C4H4Li2O6 (P21/c): theory against experiment

Volume
- calculated, r²SCAN+rVV10: 8.63 Å³/atom
- experiment: 8.86 Å³/atom (120 K, diffraction)